Relaxed structures from a DFT study of interstitial Cr in InSb (F-43m)

They can include metastable forms and reference structures, such as a clean host or a free molecule. Learned potentials proposed many of the starting structures, and made any amorphous part.

A periodic cell (CrIn27Sb27, charge +1, atomic moments summing to 3.9 μB), relaxed in r2SCAN+rVV10 with forces of up to 0.17 eV/Å left:
55
Lattice="9.7811 0 -9.7811 0 9.7811 -9.7811 9.7811 9.7811 0" pbc="T T T"
Sb 17.893 17.968 -17.975
Sb 11.348 11.376 -17.907
Sb 14.654 14.693 -17.929
In 12.999 9.777 -16.278
In 9.758 13.041 -16.275
In 13.027 16.299 -16.274
Sb 17.906 14.655 -14.795
Sb 8.127 11.397 -14.665
Sb 11.401 14.659 -14.663
Sb 14.662 17.938 -14.669
Sb 11.358 8.103 -14.64
Sb 14.629 11.383 -14.641
In 16.305 16.295 -13.073
In 9.742 9.802 -12.998
In 6.509 13.032 -13.034
In 13.018 13.041 -13.022
Cr 9.631 6.447 -12.873
Sb 11.457 4.845 -11.385
Sb 14.661 8.167 -11.398
Sb 4.85 11.405 -11.427
Sb 11.404 11.404 -11.389
Sb 17.914 11.449 -11.444
Sb 8.134 14.662 -11.417
Sb 14.692 14.664 -11.438
Sb 11.385 17.924 -11.419
Sb 8.067 8.206 -11.332
In 13.034 9.784 -9.757
In 9.756 13.039 -9.788
In 16.292 13.043 -9.78
In 13.048 16.295 -9.832
In 9.779 6.52 -9.749
In 6.391 9.837 -9.675
In 3.278 12.967 -9.689
Sb 8.145 4.879 -8.151
Sb 11.428 14.66 -8.2
Sb 4.827 8.108 -8.107
Sb 11.412 8.147 -8.136
Sb 8.156 11.394 -8.14
Sb 14.664 11.42 -8.15
In 6.428 12.96 -6.564
In 9.78 16.322 -6.641
In 6.526 6.51 -6.516
In 9.771 9.756 -6.501
In 16.279 9.786 -6.52
In 13.029 13.046 -6.529
Sb 4.892 4.871 -4.902
Sb 8.135 8.139 -4.881
Sb 11.407 11.41 -4.909
In 9.768 6.507 -3.262
In 6.52 9.774 -3.255
In 13.006 9.766 -3.264
In 9.771 13.051 -3.306
In 3.309 6.502 -3.249
In 9.749 9.798 -0.051
In 6.511 6.513 -0.02

A periodic cell (CrIn64Sb64, charge +2, atomic moments summing to 3.4 μB), relaxed in r2SCAN+rVV10:
129
Lattice="-13.0415 0 13.0415 0 13.0415 13.0415 -13.0415 13.0415 0" pbc="T T T"
In -6.484 6.506 0.039
In -9.803 9.793 0.041
In -0.07 0.127 0.076
In -6.515 3.289 3.247
In -3.259 0.029 3.261
In -9.785 6.526 3.27
In -3.256 6.52 3.264
In -13.039 9.79 3.265
In -6.526 9.776 3.271
In -9.78 13.029 3.267
Sb -4.891 4.897 4.894
Sb -8.156 8.149 4.893
Sb -11.411 11.407 4.893
Sb -14.666 14.681 4.896
In -6.443 0.131 6.45
In -9.788 3.292 6.523
In -3.239 3.293 6.518
In -13.047 6.538 6.516
In -6.523 6.529 6.521
In -0.021 6.518 6.498
In -16.3 9.79 6.525
In -9.781 9.782 6.524
In -3.273 9.777 6.523
In -13.045 13.039 6.517
In -6.521 13.034 6.522
In -9.785 16.271 6.515
Sb -11.414 8.155 8.148
Sb -8.149 11.406 8.149
Sb -8.153 4.902 8.153
Sb -4.894 8.15 8.154
Sb -14.668 11.407 8.151
Sb -17.902 14.708 8.182
Sb -11.411 14.653 8.151
Sb -14.655 17.944 8.174
In -9.783 0.073 9.781
In -13.04 3.292 9.776
In -6.524 3.292 9.787
In -16.293 6.525 9.779
In -9.781 6.539 9.782
In -3.272 6.525 9.783
In -19.523 9.793 9.76
In -13.039 9.782 9.781
In -6.523 9.783 9.782
In -0.045 9.793 9.8
In -16.295 13.028 9.781
In -9.781 13.027 9.781
In -3.266 13.03 9.783
In -13.047 16.271 9.777
In -6.515 16.273 9.786
In -9.779 19.462 9.783
Sb -11.409 4.902 11.409
Sb -14.669 8.149 11.407
Sb -8.148 8.156 11.415
Sb -17.931 11.41 11.421
Sb -11.413 11.406 11.413
Sb -4.893 11.408 11.412
Sb -21.179 14.683 11.426
Sb -14.678 14.659 11.417
Sb -8.15 14.653 11.412
Sb -17.929 17.939 11.426
Sb -11.428 17.892 11.428
Sb -14.676 21.178 11.425
In -16.317 3.289 13.049
In -9.775 3.293 13.04
In -13.04 6.53 13.04
In -6.514 6.54 13.047
In -16.291 9.776 13.036
In -9.78 9.784 13.039
In -3.262 9.793 13.039
In -19.554 13.045 13.048
In -13.04 13.034 13.041
In -6.515 13.04 13.046
In -16.302 16.298 13.042
In -9.776 16.273 13.046
In -13.045 19.546 13.043
Sb -14.668 4.897 14.671
Sb -17.922 8.166 14.682
Sb -11.407 8.15 14.668
Sb -21.182 11.412 14.671
Sb -14.671 11.406 14.669
Sb -8.149 11.409 14.669
Sb -24.423 14.707 14.7
Sb -17.926 14.668 14.677
Sb -11.415 14.661 14.678
Sb -4.894 14.681 14.669
Sb -21.177 17.94 14.675
Sb -14.676 17.925 14.675
Sb -8.172 17.937 14.663
Sb -17.924 21.204 14.679
Sb -11.425 21.178 14.673
Sb -14.672 24.454 14.677
In -13.045 3.292 16.322
In -9.778 6.526 16.291
In -13.039 9.777 16.289
In -6.521 9.793 16.299
In -16.303 13.029 16.301
In -9.779 13.031 16.295
In -19.561 16.298 16.3
In -13.043 16.298 16.301
In -16.302 19.565 16.301
Sb -14.674 8.165 17.929
Sb -17.935 11.406 17.932
Sb -11.422 11.414 17.928
Sb -21.186 14.659 17.925
Sb -14.678 14.669 17.924
Sb -8.179 14.705 17.908
Sb -24.43 17.942 17.947
Sb -17.928 17.925 17.927
Sb -11.426 17.939 17.928
Sb -21.178 21.179 17.928
Sb -14.68 21.201 17.926
Sb -17.927 24.455 17.932
In -9.76 9.797 19.516
In -13.051 13.046 19.552
In -16.302 16.298 19.561
In -19.561 19.545 19.558
Sb -21.146 24.511 21.141
Sb -14.674 11.412 21.181
Sb -17.925 14.66 21.188
Sb -11.427 14.684 21.177
Sb -21.175 17.892 21.175
Sb -14.676 17.938 21.178
Sb -24.429 21.185 21.214
Sb -17.931 21.178 21.18
Cr -22.791 22.968 22.846
Sb -14.696 14.705 24.426
Sb -17.941 17.938 24.433
Sb -21.201 21.168 24.446
Sb -24.503 24.506 24.498

A periodic cell (CrIn64Sb64, charge +1, atomic moments summing to 3.9 μB), relaxed in r2SCAN+rVV10:
129
Lattice="-13.0415 0 13.0415 0 13.0415 13.0415 -13.0415 13.0415 0" pbc="T T T"
In -3.268 3.272 0.004
In -6.478 6.48 0.045
In -9.783 9.789 0.037
In -0.065 0.072 0.06
In -3.264 0.015 3.263
In -6.52 3.27 3.256
In -0.005 3.269 3.265
In -9.786 6.532 3.266
In -3.265 6.52 3.258
In -13.04 9.785 3.268
In -6.524 9.786 3.272
In -9.782 13.039 3.269
Sb -4.893 4.895 4.891
Sb -8.152 8.154 4.894
Sb -11.412 11.413 4.894
Sb -14.672 14.678 4.893
In -6.465 0.068 6.463
In -9.784 3.275 6.524
In -3.26 3.269 6.519
In -13.041 6.526 6.521
In -6.521 6.525 6.523
In -0.052 6.475 6.472
In -16.294 9.784 6.521
In -9.782 9.784 6.525
In -3.264 9.783 6.53
In -13.045 13.043 6.52
In -6.521 13.04 6.524
In -9.781 16.29 6.524
Sb -8.151 4.896 8.152
Sb -11.412 8.154 8.151
Sb -4.892 8.152 8.154
Sb -14.669 11.412 8.151
Sb -8.149 11.41 8.153
Sb -17.921 14.685 8.167
Sb -11.411 14.666 8.151
Sb -14.677 17.928 8.168
In -9.781 0.045 9.782
In -13.038 3.274 9.778
In -6.522 3.275 9.784
In -16.296 6.529 9.777
In -9.781 6.527 9.781
In -3.264 6.53 9.787
In -19.523 9.786 9.778
In -13.039 9.783 9.781
In -6.523 9.781 9.783
In -0.023 9.784 9.789
In -16.294 13.037 9.783
In -9.781 13.037 9.782
In -3.264 13.034 9.782
In -13.039 16.29 9.782
In -6.521 16.288 9.781
In -9.78 19.513 9.782
Sb -11.41 4.896 11.411
Sb -14.669 8.152 11.41
Sb -8.15 8.152 11.412
Sb -17.929 11.42 11.421
Sb -11.412 11.411 11.412
Sb -4.892 11.41 11.412
Sb -21.183 14.681 11.42
Sb -14.671 14.669 11.414
Sb -8.15 14.666 11.412
Sb -17.929 17.936 11.415
Sb -11.42 17.921 11.421
Sb -14.668 21.189 11.422
In -9.78 3.273 13.039
In -13.042 6.523 13.04
In -6.52 6.524 13.041
In -16.292 9.784 13.039
In -9.781 9.782 13.038
In -3.266 9.783 13.04
In -19.557 13.049 13.047
In -13.04 13.039 13.041
In -6.519 13.041 13.043
In -16.302 16.301 13.04
In -9.782 16.288 13.04
In -13.046 19.553 13.048
Sb -14.672 4.895 14.671
Sb -17.929 8.169 14.676
Sb -11.409 8.15 14.668
Sb -21.183 11.422 14.676
Sb -14.667 11.411 14.674
Sb -8.15 11.41 14.669
Sb -24.439 14.687 14.684
Sb -17.928 14.673 14.675
Sb -11.412 14.666 14.674
Sb -4.893 14.678 14.67
Sb -21.188 17.933 14.672
Sb -14.674 17.927 14.675
Sb -8.17 17.931 14.674
Sb -17.929 21.19 14.671
Sb -11.422 21.191 14.671
Sb -14.683 24.447 14.683
In -9.778 6.526 16.295
In -13.034 9.78 16.296
In -6.522 9.781 16.293
In -16.301 13.038 16.302
In -9.781 13.034 16.296
In -19.563 16.3 16.302
In -13.038 16.3 16.303
In -16.301 19.563 16.303
Sb -14.68 8.165 17.924
Sb -17.929 11.413 17.936
Sb -11.415 11.415 17.934
Sb -21.19 14.669 17.933
Sb -14.672 14.672 17.928
Sb -8.168 14.688 17.92
Sb -24.436 17.929 17.928
Sb -17.927 17.926 17.929
Sb -11.414 17.937 17.931
Sb -21.18 21.185 17.929
Sb -14.671 21.193 17.931
Sb -17.925 24.444 17.923
In -9.774 9.78 19.531
In -13.046 13.046 19.557
In -16.299 16.299 19.564
In -19.556 19.552 19.557
Sb -14.666 11.416 21.189
Sb -17.928 14.667 21.191
Sb -11.419 14.679 21.183
Sb -21.181 17.921 21.184
Sb -14.672 17.935 21.189
Sb -24.472 21.16 21.17
Sb -17.93 21.188 21.18
Sb -21.155 24.493 21.158
Cr -22.831 22.872 22.825
Sb -14.686 14.691 24.437
Sb -17.93 17.932 24.435
Sb -21.173 21.17 24.471
Sb -24.488 24.5 24.496

A periodic cell (CrIn27Sb27, charge +1, atomic moments summing to 4 μB), relaxed in r2SCAN+rVV10 with forces of up to 0.10 eV/Å left:
55
Lattice="9.7811 0 -9.7811 0 9.7811 -9.7811 9.7811 9.7811 0" pbc="T T T"
In 9.882 9.912 -19.432
Sb 17.942 17.952 -17.954
Sb 14.648 14.63 -17.879
Sb 11.503 11.496 -17.842
Sb 11.415 8.128 -14.651
Sb 8.16 11.393 -14.666
Sb 14.617 11.473 -14.749
Sb 11.448 14.666 -14.688
Sb 17.94 14.688 -14.653
Sb 14.67 17.953 -14.647
In 16.211 9.878 -13.136
In 9.811 16.242 -13.08
In 6.518 6.53 -13.035
In 9.791 9.772 -13.033
In 6.522 13.02 -13.048
In 13.045 13.048 -13.007
Sb 11.41 4.899 -11.425
Sb 14.743 8.14 -11.404
Sb 8.154 8.152 -11.411
Sb 4.894 11.39 -11.418
Sb 11.443 11.378 -11.41
Sb 17.932 11.375 -11.405
Sb 8.164 14.651 -11.4
Sb 14.679 14.681 -11.405
Sb 11.346 17.95 -11.385
In 9.79 6.523 -9.789
In 6.522 9.771 -9.779
In 13.088 9.767 -9.768
In 9.824 13.006 -9.777
In 16.3 13.034 -9.775
In 13.013 16.286 -9.788
In 6.499 16.203 -9.704
Sb 8.158 4.895 -8.166
Sb 4.898 8.119 -8.173
Sb 11.416 8.153 -8.164
Sb 8.176 11.381 -8.162
Sb 14.674 11.424 -8.142
Sb 11.408 14.664 -8.147
In 3.265 3.268 -6.519
In 9.749 3.284 -6.493
In 0.007 6.517 -6.524
In 6.528 6.504 -6.52
In 13.054 6.569 -6.515
In 3.274 9.7 -6.518
In 9.802 9.768 -6.503
In 16.291 9.787 -6.521
In 6.601 13.04 -6.531
Sb 4.906 4.878 -4.891
Sb 8.137 8.161 -4.862
Sb 11.412 11.422 -4.897
In 3.299 6.508 -3.257
In 13.001 9.785 -3.25
In 9.784 13.027 -3.261
Cr 8.131 8.27 -1.573
In 3.284 3.279 -0.05

A periodic cell (CrIn27Sb27, charge +2, net moment 4 μB), relaxed in HSE06:
55
Lattice="9.7811 0 -9.7811 0 9.7811 -9.7811 9.7811 9.7811 0" pbc="T T T"
Sb 11.446 11.44 -17.888
Sb 14.68 14.662 -17.923
Sb 17.92 17.923 -17.922
In 9.772 6.527 -16.288
In 16.286 13.028 -16.292
Sb 11.401 8.131 -14.66
Sb 14.678 11.368 -14.681
Sb 17.917 14.656 -14.682
Sb 14.703 17.983 -14.711
Sb 8.175 11.442 -14.615
Sb 11.44 14.665 -14.625
In 6.553 6.537 -13.057
In 9.777 3.286 -13.032
In 13.031 6.516 -13.031
In 9.775 9.747 -13.034
In 13.03 12.919 -13.031
Cr 13.062 16.471 -13.001
Sb 11.403 4.892 -11.404
Sb 8.135 8.148 -11.391
Sb 14.658 8.135 -11.405
Sb 4.899 11.422 -11.38
Sb 11.38 11.368 -11.383
Sb 17.891 11.436 -11.441
Sb 14.634 14.643 -11.427
Sb 8.139 14.659 -11.384
Sb 11.35 17.98 -11.361
In 13.035 3.287 -9.779
In 9.783 6.525 -9.784
In 16.288 6.529 -9.777
In 6.52 9.785 -9.762
In 13.036 9.751 -9.776
In 9.77 13.028 -9.775
In 9.699 0.148 -9.689
In 6.541 3.274 -9.734
In 3.223 6.539 -9.725
Sb 14.618 11.435 -8.168
Sb 8.147 4.928 -8.134
Sb 4.891 8.149 -8.146
Sb 11.388 8.152 -8.14
Sb 8.139 11.414 -8.142
Sb 11.379 14.657 -8.145
In 6.593 0.151 -6.583
In 13.055 6.54 -6.561
In 3.244 3.288 -6.502
In 9.758 3.282 -6.525
In 6.497 6.525 -6.497
In 3.246 9.746 -6.506
In 9.761 9.785 -6.52
Sb 4.876 4.892 -4.878
Sb 8.142 8.151 -4.893
Sb 11.378 11.422 -4.901
In 3.248 0.099 -3.249
In 6.499 3.286 -3.246
In 9.722 6.534 -3.23
In 6.507 9.751 -3.246

A periodic cell (CrIn27Sb27, charge +1, net moment 5 μB), relaxed in HSE06:
55
Lattice="9.7811 0 -9.7811 0 9.7811 -9.7811 9.7811 9.7811 0" pbc="T T T"
Sb 11.431 11.427 -17.912
Sb 14.678 14.671 -17.921
Sb 17.915 17.934 -17.92
In 9.773 6.533 -16.291
In 13.031 9.772 -16.279
In 16.297 13.036 -16.293
Sb 11.404 8.146 -14.659
Sb 14.67 11.405 -14.668
Sb 11.382 14.644 -14.685
Sb 17.922 14.674 -14.677
Sb 14.696 17.98 -14.694
Sb 8.148 11.423 -14.629
In 9.776 3.28 -13.04
In 6.547 6.533 -13.039
In 13.031 6.517 -13.03
In 9.784 9.77 -13.029
In 16.283 9.765 -13.033
In 13.033 13.001 -13.031
Cr 13.01 16.371 -13.029
Sb 11.401 4.892 -11.403
Sb 14.658 8.145 -11.405
Sb 8.144 8.162 -11.392
Sb 4.893 11.425 -11.39
Sb 11.395 11.406 -11.393
Sb 17.905 11.43 -11.435
Sb 8.149 14.674 -11.386
Sb 14.676 14.661 -11.389
Sb 11.363 17.993 -11.357
In 13.041 3.281 -9.776
In 9.787 6.531 -9.781
In 16.291 6.529 -9.775
In 6.516 9.79 -9.766
In 13.031 9.768 -9.78
In 9.772 13.037 -9.765
In 9.708 0.091 -9.714
In 6.549 3.238 -9.728
In 3.245 6.537 -9.737
Sb 14.625 11.43 -8.153
Sb 8.137 4.932 -8.143
Sb 4.889 8.165 -8.136
Sb 11.399 8.158 -8.139
Sb 8.144 11.414 -8.139
Sb 11.389 14.677 -8.143
In 6.555 0.085 -6.562
In 9.717 3.23 -6.559
In 3.242 3.286 -6.502
In 6.502 6.534 -6.493
In 13.043 6.524 -6.538
In 9.771 9.786 -6.513
Sb 4.881 4.896 -4.877
Sb 8.148 8.158 -4.882
Sb 11.39 11.425 -4.892
In 3.25 0.055 -3.248
In 6.509 3.284 -3.238
In 9.754 6.529 -3.238

A periodic cell (CrIn27Sb27, net moment 4 μB), relaxed in HSE06:
55
Lattice="9.7811 0 -9.7811 0 9.7811 -9.7811 9.7811 9.7811 0" pbc="T T T"
Sb 11.423 11.412 -17.925
Sb 14.679 14.691 -17.908
Sb 17.953 17.947 -17.926
In 9.802 13.037 -16.292
In 16.308 19.547 -16.301
Cr 14.571 14.684 -14.817
Sb 11.42 8.138 -14.671
Sb 8.151 11.417 -14.67
Sb 14.684 11.428 -14.661
Sb 11.449 14.689 -14.665
Sb 17.908 14.663 -14.679
Sb 14.647 17.906 -14.696
In 9.779 9.77 -13.076
In 6.548 6.56 -13.002
In 6.534 13.048 -13.034
In 12.976 12.963 -12.967
In 19.55 13.034 -13.041
In 9.806 16.303 -13.014
In 13.038 19.547 -13.036
Sb 11.422 4.881 -11.417
Sb 14.692 8.14 -11.403
Sb 8.166 8.169 -11.397
Sb 4.894 11.418 -11.419
Sb 11.378 11.363 -11.371
Sb 17.935 11.416 -11.402
Sb 8.167 14.669 -11.4
Sb 14.667 14.666 -11.412
Sb 11.422 17.944 -11.386
In 9.786 0.015 -9.779
In 6.523 3.252 -9.776
In 9.758 6.468 -9.803
In 6.48 9.767 -9.789
In 13.095 9.792 -9.789
In 3.268 13.039 -9.772
In 9.793 13.057 -9.774
In 6.551 16.307 -9.767
In 13.034 16.295 -9.772
Sb 11.321 8.238 -8.242
Sb 8.197 11.354 -8.198
Sb 8.153 4.881 -8.133
Sb 4.894 8.139 -8.135
Sb 14.683 11.418 -8.129
Sb 11.421 14.667 -8.131
In 12.905 6.633 -6.66
In 6.593 12.949 -6.609
In 3.268 3.262 -6.507
In 6.535 6.523 -6.508
In 3.262 9.779 -6.516
In 9.772 9.791 -6.467
In 9.771 16.294 -6.523
Sb 4.902 4.895 -4.879
Sb 8.165 8.14 -4.866
Sb 11.425 11.42 -4.876
In 3.269 6.523 -3.252
In 6.531 9.778 -3.25

A periodic cell (CrIn27Sb27, charge +4, net moment 2 μB), relaxed in HSE06:
55
Lattice="9.7811 0 -9.7811 0 9.7811 -9.7811 9.7811 9.7811 0" pbc="T T T"
Sb 11.459 11.437 -17.899
Sb 14.683 14.655 -17.934
Sb 17.919 17.891 -17.922
In 9.785 6.527 -16.275
In 13.026 9.772 -16.273
In 16.288 13.047 -16.29
Sb 11.4 8.136 -14.66
Sb 14.681 11.381 -14.681
Sb 17.929 14.653 -14.683
Sb 14.662 17.918 -14.671
Sb 8.163 11.439 -14.605
Sb 11.439 14.681 -14.628
In 9.788 3.285 -13.036
In 6.61 6.534 -13.036
In 13.026 6.532 -13.035
In 9.781 9.771 -13.032
In 16.275 9.765 -13.029
In 13.03 12.935 -13.032
Cr 13.046 16.4 -13.012
Sb 17.903 11.425 -11.458
Sb 11.405 4.889 -11.414
Sb 14.655 8.128 -11.411
Sb 8.147 8.161 -11.378
Sb 4.906 11.424 -11.367
Sb 11.383 11.379 -11.385
Sb 8.133 14.655 -11.38
Sb 14.628 14.669 -11.434
Sb 11.387 17.917 -11.397
In 13.034 3.295 -9.788
In 9.788 6.525 -9.792
In 16.276 6.532 -9.788
In 6.529 9.809 -9.752
In 13.034 9.766 -9.789
In 9.774 13.046 -9.771
In 9.688 0.139 -9.671
In 6.561 3.242 -9.717
In 3.25 6.542 -9.664
Sb 11.377 8.159 -8.156
Sb 14.603 11.427 -8.161
Sb 8.145 4.935 -8.14
Sb 4.907 8.168 -8.126
Sb 8.143 11.426 -8.138
Sb 11.38 14.658 -8.133
In 6.604 0.14 -6.594
In 13.038 6.539 -6.613
In 3.243 3.286 -6.493
In 9.737 3.258 -6.547
In 6.492 6.523 -6.491
In 9.756 9.801 -6.526
Sb 4.87 4.887 -4.875
Sb 8.13 8.158 -4.906
Sb 11.371 11.42 -4.909
In 3.251 0.122 -3.245
In 6.49 3.291 -3.24
In 9.674 6.536 -3.245

A periodic cell (CrIn27Sb27, charge -2, net moment 4 μB), relaxed in HSE06:
55
Lattice="9.7811 0 -9.7811 0 9.7811 -9.7811 9.7811 9.7811 0" pbc="T T T"
Sb 14.815 14.541 -17.98
Sb 11.46 11.425 -17.879
Sb 17.954 17.96 -17.908
In 13.257 16.273 -16.439
In 9.824 6.542 -16.264
In 10.251 13.09 -15.837
Sb 14.569 11.56 -14.65
Sb 17.966 14.652 -14.666
Sb 14.79 17.914 -14.678
Sb 11.44 8.203 -14.645
Sb 8.202 11.43 -14.629
In 12.354 13.273 -13.726
Cr 12.665 16.16 -13.398
In 16.153 9.909 -13.056
In 6.499 12.951 -13.004
In 16.294 16.202 -12.955
In 13.053 19.466 -13.03
In 9.761 9.769 -12.939
In 9.64 16.274 -12.821
Sb 14.455 14.485 -11.634
Sb 11.422 11.557 -11.517
Sb 11.45 4.849 -11.387
Sb 14.668 8.172 -11.417
Sb 4.934 11.27 -11.369
Sb 17.862 11.466 -11.397
Sb 8.199 8.03 -11.349
Sb 8.092 14.545 -11.268
Sb 11.403 17.917 -11.29
In 13.028 9.911 -9.937
In 6.53 3.465 -9.772
In 16.312 6.559 -9.762
In 3.303 12.95 -9.799
In 13.134 16.205 -9.794
In 9.753 0.125 -9.731
In 9.831 6.434 -9.653
In 6.602 9.682 -9.703
In 9.803 12.915 -9.684
Sb 11.583 8.193 -8.271
Sb 14.686 11.465 -8.225
Sb 4.955 8.033 -8.104
Sb 11.418 14.654 -8.127
Sb 8.321 4.709 -7.981
Sb 8.282 11.228 -8.021
In 6.565 0.122 -6.546
In 6.651 6.436 -6.472
In 3.371 9.771 -6.535
In 6.623 12.911 -6.491
In 13.059 13.005 -6.505
In 9.925 9.479 -6.387
Sb 10.657 6.208 -5.642
Sb 4.913 4.852 -4.857
Sb 11.438 11.34 -4.867
Sb 8.04 8.198 -4.727
In 3.263 6.509 -3.257
In 0.022 3.221 -3.242

A periodic cell (CrIn27Sb27, charge -4, net moment 4 μB), relaxed in HSE06 with forces of up to 0.12 eV/Å left:
55
Lattice="9.7811 0 -9.7811 0 9.7811 -9.7811 9.7811 9.7811 0" pbc="T T T"
In 16.278 16.274 -19.553
Sb 14.747 14.454 -18.04
Sb 11.386 11.455 -17.88
Sb 17.907 17.904 -17.898
In 13.303 16.321 -16.511
In 10.31 13.265 -15.808
Sb 14.924 17.866 -14.765
Sb 11.417 8.179 -14.666
Sb 8.228 11.479 -14.691
Sb 14.487 11.598 -14.681
Sb 17.958 14.581 -14.684
In 12.366 13.441 -13.701
Cr 12.679 16.263 -13.22
In 12.957 19.203 -13.2
In 9.72 9.772 -12.983
In 16.068 9.991 -13.023
In 6.479 12.879 -13.007
In 16.308 16.156 -12.979
In 9.678 16.415 -12.684
Sb 11.386 11.599 -11.588
Sb 14.475 14.459 -11.607
Sb 4.856 11.122 -11.503
Sb 11.433 4.802 -11.408
Sb 8.196 8.012 -11.361
Sb 14.652 8.158 -11.425
Sb 17.826 11.501 -11.345
Sb 8.088 14.526 -11.31
Sb 11.441 17.997 -11.096
In 13.066 10.006 -10.019
In 3.276 12.813 -9.888
In 13.14 16.172 -9.756
In 9.659 0.105 -9.677
In 6.589 3.565 -9.708
In 9.881 6.456 -9.661
In 6.576 9.697 -9.734
In 9.753 12.878 -9.686
Sb 11.658 8.257 -8.384
Sb 14.74 11.496 -8.24
Sb 4.977 8.024 -8.079
Sb 11.41 14.604 -8.126
Sb 8.317 11.124 -7.989
Sb 8.392 4.783 -7.903
In 6.598 0.122 -6.56
In 3.318 9.777 -6.582
In 0.02 6.494 -6.496
In 6.604 12.86 -6.547
In 13.065 12.971 -6.511
In 6.686 6.486 -6.381
In 10.038 9.318 -6.302
Sb 10.785 6.5 -5.51
Sb 4.917 4.83 -4.857
Sb 11.46 11.315 -4.868
Sb 7.993 8.281 -4.616
In 3.244 6.484 -3.269
In 9.786 12.937 -3.258

A periodic cell (CrIn27Sb27, charge -3, net moment 3 μB), relaxed in HSE06 with forces of up to 0.12 eV/Å left:
55
Lattice="9.7811 0 -9.7811 0 9.7811 -9.7811 9.7811 9.7811 0" pbc="T T T"
Sb 14.814 14.508 -17.999
Sb 11.43 11.413 -17.895
Sb 17.936 17.95 -17.905
In 13.264 16.263 -16.484
In 9.811 6.533 -16.274
In 10.242 13.117 -15.868
Sb 11.433 8.198 -14.651
Sb 8.194 11.441 -14.666
Sb 14.55 11.567 -14.658
Sb 17.97 14.635 -14.672
Sb 14.818 17.895 -14.7
In 12.344 13.314 -13.753
Cr 12.662 16.184 -13.363
In 13.05 19.399 -13.06
In 9.747 9.781 -12.966
In 16.133 9.923 -13.05
In 6.511 12.944 -12.999
In 16.298 16.191 -12.971
In 9.703 16.255 -12.76
Sb 14.461 14.486 -11.631
Sb 11.386 11.598 -11.547
Sb 11.45 4.832 -11.393
Sb 8.199 8.033 -11.366
Sb 14.643 8.191 -11.41
Sb 4.931 11.234 -11.4
Sb 17.848 11.493 -11.388
Sb 8.084 14.545 -11.246
Sb 11.444 17.951 -11.22
In 13.011 9.973 -9.966
In 6.538 3.499 -9.761
In 3.367 6.419 -9.776
In 16.283 6.559 -9.766
In 3.299 12.908 -9.819
In 9.701 0.102 -9.745
In 9.853 6.457 -9.67
In 6.608 9.686 -9.705
In 9.778 12.907 -9.661
Sb 11.609 8.223 -8.299
Sb 14.691 11.498 -8.229
Sb 4.973 8.033 -8.087
Sb 11.42 14.649 -8.121
Sb 8.334 4.762 -7.975
Sb 8.305 11.187 -7.988
In 6.541 0.108 -6.571
In 3.357 9.774 -6.546
In 6.626 12.888 -6.501
In 13.052 13 -6.496
In 6.67 6.466 -6.426
In 9.947 9.407 -6.348
Sb 10.694 6.239 -5.613
Sb 11.451 11.319 -4.86
Sb 4.917 4.849 -4.848
Sb 8.058 8.194 -4.644
In 3.259 6.506 -3.255
In 9.803 12.98 -3.255

A periodic cell (CrIn27Sb27, charge -3, net moment 5 μB), relaxed in HSE06:
55
Lattice="9.7811 0 -9.7811 0 9.7811 -9.7811 9.7811 9.7811 0" pbc="T T T"
Sb 14.781 14.541 -17.979
Sb 11.437 11.45 -17.866
Sb 17.96 17.938 -17.906
In 13.262 16.353 -16.451
In 10.292 13.223 -15.796
Sb 11.43 8.2 -14.653
Sb 8.217 11.449 -14.656
Sb 14.503 11.605 -14.664
Sb 17.958 14.624 -14.661
Sb 14.833 17.907 -14.66
In 12.355 13.43 -13.704
Cr 12.673 16.281 -13.406
In 16.082 9.967 -13.035
In 6.484 12.916 -13.019
In 13.042 19.412 -13.029
In 9.731 9.764 -12.947
In 16.287 16.166 -12.931
Sb 11.411 11.587 -11.574
Sb 14.448 14.431 -11.632
Sb 11.442 4.824 -11.405
Sb 14.677 8.152 -11.42
Sb 4.929 11.237 -11.372
Sb 17.867 11.441 -11.373
Sb 8.199 8.008 -11.328
Sb 8.1 14.535 -11.313
Sb 11.41 17.895 -11.25
In 13.064 9.958 -10.005
In 6.55 3.465 -9.758
In 3.295 12.924 -9.813
In 13.146 16.167 -9.794
In 6.547 16.304 -9.764
In 9.776 0.112 -9.706
In 6.619 9.69 -9.681
In 9.781 12.893 -9.694
In 9.839 6.397 -9.636
Sb 11.61 8.231 -8.389
Sb 14.713 11.445 -8.221
Sb 4.966 8.012 -8.104
Sb 11.417 14.62 -8.127
Sb 8.331 11.175 -7.97
Sb 8.353 4.658 -7.943
In 3.359 9.77 -6.561
In 6.593 0.11 -6.532
In 6.657 6.398 -6.465
In 0.042 6.514 -6.479
In 6.612 12.894 -6.516
In 13.056 12.962 -6.509
In 10.006 9.333 -6.317
Sb 10.666 6.46 -5.643
Sb 4.891 4.826 -4.862
Sb 11.44 11.302 -4.863
Sb 7.918 8.245 -4.717
In 3.253 6.507 -3.263
In 9.795 12.963 -3.246
In 9.613 6.576 -3.056
